| Compound | Space group | System | Method | Result | measured |
|---|---|---|---|---|---|
| rhombohedral silver indium tin antimonide Ag$_2$InSnSb$_2$ | R3m | -2.25% strain along the [0001] axis, no transverse cell relaxation | DFT (PBEsol) | DOS within ~0.2 eV of E$_F$ 0.394 states/eV per atom; E$_{strain}$ 2.511 meV/atom; axial stress under uniaxial loading (tensile positive) -1.536 GPa | - |
| orthorhombic Sc$_2$SiAl | Pmma | - | DFT (r2SCAN) | DOS within ~0.2 eV of E$_F$ 0.708 states/eV per atom | - |
| CsCl-type LiPd | - | biaxial ε$_∥$ = +2%, (111) plane | DFT (PBEsol) | DOS within ~0.2 eV of E$_F$ 0.354 states/eV per atom; avg. Fermi velocity v$_F$ 7.533 10⁵ m/s; E$_{strain}$ 4.916 meV/atom; ⟨σ$_∥$⟩ (tension positive) 3.138 GPa | - |
| Hf2TiSe3Te3 | P3m1 | at 2 GPa | rVV10 | DOS within ~0.2 eV of E$_F$ 0.317 states/eV per atom | - |
| cubic tungsten silicide WSi | P2$_1$3 | - | DFT (r2SCAN) | DOS within ~0.2 eV of E$_F$ 0.537 states/eV per atom; G$_H$ 148.0 GPa; Hill-averaged Young's modulus 370.6 GPa; second-order elastic constant C$_{11}$ 450.0 GPa; second-order elastic constant C$_{12}$ 148.8 GPa; second-order elastic constant C$_{44}$ 146.2 GPa | - |
| rhombohedral AgNO$_3$ (lunar caustic) | R$\bar{3}$c | - | vdW-DF2 | DOS within ~0.2 eV of E$_F$ 1.068 states/eV per atom | - |
| tetragonal Ti-Rh-Pt compound Ti$_3$Rh$_2$Pt | P4/mmm | keeping the Sc$_3$Rh$_2$Pt lattice | DFT (r2SCAN) | DOS within ~0.2 eV of E$_F$ 1.546 states/eV per atom; unscreened plasma energy averaged over polarisation directions 5.126 eV; intraband plasma frequency ω$_p$ (E ∥ ab) 5.347 eV; c-axis Drude plasma frequency 4.654 eV; direction-averaged ρλ 6.458 10⁻¹⁶ Ω m²; ab-plane ρ × λ 5.929 10⁻¹⁶ Ω m² | - |
| hexagonal calcium palladium silver phosphide Ca$_2$PdAgP$_2$ | P$\bar{6}$m2 | - | DFT (PBEsol) | DOS within ~0.2 eV of E$_F$ 0.274 states/eV per atom; G$_H$ 35.75 GPa; Hill-averaged Young's modulus 93.16 GPa; second-order elastic constant C$_{11}$ 168.1 GPa; second-order elastic constant C$_{12}$ 100.0 GPa; second-order elastic constant C$_{13}$ 36.34 GPa | - |
| hexagonal Rh (elemental rhodium) | P6$_3$/mmc | biaxial ε$_∥$ = -2%, (0001) plane | DFT (PBEsol) | DOS within ~0.2 eV of E$_F$ 1.373 states/eV per atom; unscreened plasma energy averaged over polarisation directions 8.674 eV; intraband plasma frequency ω$_p$ (E ∥ ab) 8.639 eV; c-axis Drude plasma frequency 8.743 eV; direction-averaged ρλ 3.837 10⁻¹⁶ Ω m²; ab-plane ρ × λ 4.191 10⁻¹⁶ Ω m² | Rh (Fm-3m): product of resistivity and mean free path = 4.5 10⁻¹⁶ Ω m² (film, by Fuchs' model, Fuchs-Sondheimer fit of resistivity against thickness); unstrained Rh (Fm-3m): plasma energy = 5.19 eV (from infrared Drude fit, optical), plasma energy = 4.16 eV (from infrared Drude fit, optical) |
| rhombohedral AlAsTe$_2$ | R3m | - | LAK | DOS within ~0.2 eV of E$_F$ 0.302 states/eV per atom; avg. Fermi velocity v$_F$ 7.021 10⁵ m/s | - |
| Y2SnSe | R-3m | - | DFT (LDA) | DOS within ~0.2 eV of E$_F$ 0.397 states/eV per atom; avg. Fermi velocity v$_F$ 4.093 10⁵ m/s | - |
| rhombohedral Ga$_2$Al$_3$N$_3$P$_2$ | R3m | - | DFT (PBEsol) | DOS within ~0.2 eV of E$_F$ 0.110 states/eV per atom | - |